First-principles data

rhombohedral MoO12Sc6 (space group R-3) by mBJ → calculated band gap 3.21 eV
Cs2RbScF6 (space group Fm-3m) by CAM-B3LYP → calculated band gap 11.83 eV
monoclinic Ag3Al2CoCu6 (space group Cm), constrained to the Ru3CoCu6Al2 lattice by HSE06 hybrid DFT → calculated band gap 0.00 eV
InMnVF6 (space group P312), -3.6% uniaxial strain along [11-20] by GW (G0W0@HSE06) → calculated band gap 5.79 eV
rhombohedral Cd3Hg2Te5 (space group R3m), constrained to the Hg2Zn3Te5 lattice by HSE06 hybrid DFT → calculated band gap 1.06 eV
VCr5 (space group Cmmm) by HISS → calculated band gap 0.00 eV
monoclinic AgMnSe4SnZn (space group C2), parallel spins by HSE06 hybrid DFT → calculated band gap 0.00 eV
orthorhombic trifluorophosphine (PF3) (space group Ama2) by QSGW → calculated band gap 11.26 eV
rock-salt tin(II) telluride (space group Fm-3m), under uniaxial strain of +1.5% in the [111] direction, other dimensions fixed by M06-2X → calculated band gap 2.17 eV; vs expt.: unstrained SnTe (NaCl type, Fm-3m): band gap = 0.18 eV (at L)
β-manganese pyrovanadate, under biaxial strain of -2.4% in the (001) plane, other dimensions fixed by MN15 (remark: doubtful) → calculated band gap 4.17 eV; vs expt.: unstrained Mn2V2O7 (beta, monoclinic thortveitite-like, C2/m): band gap = 1.75 eV (powder, UV-vis diffuse reflectance)
monoclinic O6ThTiZr (space group Cm), uniaxial strain ε = +1.6% along [100] by HLE17 → calculated band gap 3.32 eV
Ca3Zn2Ga (space group P-3m1), +0.5% biaxial strain in the (10-10) plane by GGA-PBEsol → calculated band gap 0.00 eV